First-principles data

Pt2Mo-type Ni2V (space group Immm), +2.4% (001) biaxial strain; DFT-r2SCAN; cell parameter a 2.563 Å; unit-cell parameter b 3.616 Å; c-axis length 7.416 Å; D_calc 8.136 g/cm3; mean nearest-neighbour distance 2.454 Å; min. Ni–1NN distance 2.454 Å; vs lab value: Ni2V (Immm): a = 2.559, b = 3.549, c = 7.641 Å (diffraction, on the paper's own axes)
H8NC3Cl (space group P21/c), uniaxial [010] strain of +1.2%; DFT-r2SCAN; cell parameter a 5.240 Å; unit-cell parameter b 15.15 Å; c-axis length 7.497 Å; D_calc 1.252 g/cm3; mean nearest-neighbour distance 1.157 Å; min. H–1NN distance 1.039 Å; vs lab value: H8NC3Cl (P21/c): a = 5.255 Å (single crystal, 293 K, single-crystal X-ray diffraction, on the paper's own axes)